First-principles data

compound; space group; case; method; result; expt.
HfMn3CuZn; R3m, no. 160; -; r2SCAN meta-GGA; volume 12.9 Å3/atom; -
Al3GaSnAs2Se; Cm, no. 8; -; DFT (PBEsol); formation energy per atom -0.29 eV atom⁻¹; -
CsPbCO3F; P-6m2, no. 187; (0001) biaxial strain, ε = +0.5%; SCAN; computed bandgap 3.90 eV; unstrained CsPbCO3F (P-6m2): band gap = 4.15 eV
WPd2Ag; P4/mmm, no. 123; +1.5% (001) biaxial strain, out-of-plane dimension fixed; HSE06 hybrid DFT; lowest zone-center optical phonon frequency (negative if imaginary) 84.17 cm⁻¹; -